Calculated properties

DFT-PBE gives ZrTiO$_4$ (P-4m2, #115) a formation energy of -3.1 eV per atom. When ZrTiO4 (alloy, Pbcn) is measured, the formation enthalpy is -2024 kJ/mol, or -3.496 eV/atom (298.15 K, oxide-melt solution calorimetry).

rev-vdW-DF2 gives Nb2Si3C3Sn2 (P3m1) a formation energy of 0.4 eV per atom.

DFT-PBEsol gives MgPd$_2$Sn$_2$ (P4/nmm, #129) a formation energy of -0.3 eV per atom.

DFT-PBEsol gives ZrTiSiGe (Pmm2, #25) a formation energy of -0.6 eV per atom.

DFT-r2SCAN gives beta-Ti$_3$Au a formation energy of -0.4 eV per atom.

DFT-PBEsol predicts that SnSi$_2$ (Cm, #8) has a formation energy of 0.1 eV per atom.

DFT (LDA) predicts that Ge$_2$SbGaS$_5$ (P3m1, #156) has a formation energy of -0.4 eV per atom.

DFT-PBEsol predicts that PbCd$_2$SSe$_2$ (Imm2, #44) (remark: doubtful: it includes the strain energy of another functional's geometry) has a formation energy of -0.5 eV per atom.

SCAN predicts that WMo (Cmmm, #65) has a formation energy of 0.0 eV per atom.

DFT (LDA) gives MgSnGe$_2$As$_4$ (Cm, #8) a formation energy of 0.1 eV per atom.

PBEsol+D3(BJ) gives In$_3$GaAl$_2$P$_6$ (P3m1, #156) (remark: doubtful: it includes the strain energy of another functional's geometry) a formation energy of -0.3 eV per atom.

DFT-PBEsol gives InBP$_2$ (P-4m2, #115) a formation energy of 0.0 eV per atom.

PET-OMat-S (machine-learned potential) gives Pd$_3$In$_4$ (I4/mmm, #139) (remark: doubtful: it relaxed to a cell whose proportions differ from the given one's by over 8%) a formation energy of -0.4 eV per atom.

DFT (LDA) predicts that Ta$_2$NbP$_3$ (P3m1, #156) (remark: doubtful: it includes the strain energy of another functional's geometry) has a formation energy of -0.1 eV per atom.

DFT-PBE predicts that Nb2WVO8 (C2/m) (remark: not the ground state) has a formation energy of -2.3 eV per atom.

rev-vdW-DF2 predicts that TiSn$_2$S$_3$Se$_3$ (Cm, #8) has a formation energy of -0.7 eV per atom.

MACE-MPA-0 (machine-learned potential) predicts that anatase HfO$_2$ has a formation energy of -3.7 eV per atom. When HfO2 (phase not stated) is measured, the formation enthalpy is -1145 kJ/mol (298 K).

DFT-PBEsol gives TiVFe$_2$ (P4/mmm, #123) a formation energy of -0.3 eV per atom.

PET-MAD-S 1.6 (machine-learned potential) predicts that SnTe5 (Cmcm) (remark: doubtful: it includes the strain energy of another functional's geometry) has a formation energy of 0.1 eV per atom.

DFT-PBEsol predicts that anti-Ruddlesden–Popper Ca$_4$As$_2$O (I4/mmm, #139) has a formation energy of -1.8 eV per atom.

SevenNet-l3i5 (machine-learned potential) gives Cu$_2$AlGaO$_4$ (P-31m, #162) a formation energy of -1.7 eV per atom.

rSCAN predicts that Ba$_2$ZrTiO$_6$ (P4/mmm, #123) (remark: doubtful: it includes the strain energy of another functional's geometry) has a formation energy of -3.5 eV per atom.

DFT-PBEsol predicts that WReS$_2$Se$_2$ (P-6m2, #187) (remark: doubtful: it includes the strain energy of another functional's geometry) has a formation energy of -0.5 eV per atom.

DFT-PBEsol gives K$_2$LiInCl$_6$ (P4/mmm, #123) a formation energy of -1.6 eV per atom.

DFT-PBEsol gives Fe$_2$Pt$_2$Co$_3$ (I4/mmm, #139) (remark: doubtful: it includes the strain energy of another functional's geometry) a formation energy of 0.0 eV per atom.

PBE+U gives NaBa$_4$CrO$_6$ (Cmcm, #63) a formation energy of -2.6 eV per atom.

DFT-PBE predicts that Zr$_3$TiO$_8$ (P4/mmm, #123) (remark: doubtful: it includes the strain energy of another functional's geometry) has a formation energy of -3.2 eV per atom.

RPBE predicts that Mg$_2$ZnSn$_2$ (P2/c, #13) (remark: doubtful: it includes the strain energy of another functional's geometry) has a formation energy of 0.1 eV per atom.

DFT-PBEsol gives CoRuSi$_4$ (I4$_1$/amd, #141) a formation energy of -0.4 eV per atom.

DFT-PBE predicts that LaAl2TiO6 (P3m1) has a formation energy of -2.6 eV per atom.

DFT-PBE gives HfTi$_5$O$_6$ (P-6, #174) (remark: doubtful: it includes the strain energy of another functional's geometry) a formation energy of -2.6 eV per atom.

DFT-r2SCAN predicts that HgMg$_5$Te$_6$ (Cm, #8) has a formation energy of -0.9 eV per atom.